Computed values

Hf2ZrCN2 (space group P-3m1) was studied in LDA, where its volume equals 11.6 Å³/atom. Within LDA, CdZnSeTe (space group P3m1) is found to have a volume of 26.8 Å³/atom. Within PBE, ordered Nb0.5Ta0.5Mo (space group Fm-3m) is found to have a volume of 16.8 Å³/atom. MgIn2S4 (space group Fd-3m) was studied in MS2, where its volume equals 22.3 Å³/atom. Experiment gives MgIn2S4 (Fd-3m) a volume of 21.80 Å³/atom (diffraction). GaAl2N3 (space group I4/mmm) (-1.5% biaxial strain in the (100) plane) was studied in r²SCAN, where its volume equals 8.4 Å³/atom. rutile MgF2 (space group P4_2/mnm) (+2% uniaxial strain along [001]) was studied in LAK, where its volume equals 10.8 Å³/atom. In experiments on unstrained MgF2 (P42/mnm), the volume is 10.88 Å³/atom (diffraction). Within r²SCAN, CsCl-type CoAl (-1% biaxial strain in the (001) plane) is found to have a volume of 11.1 Å³/atom. CaCuO2 (space group P4/mmm) (+2% biaxial strain in the (100) plane) was studied in PET-OMat-S (machine-learned potential), where its volume equals 12.3 Å³/atom.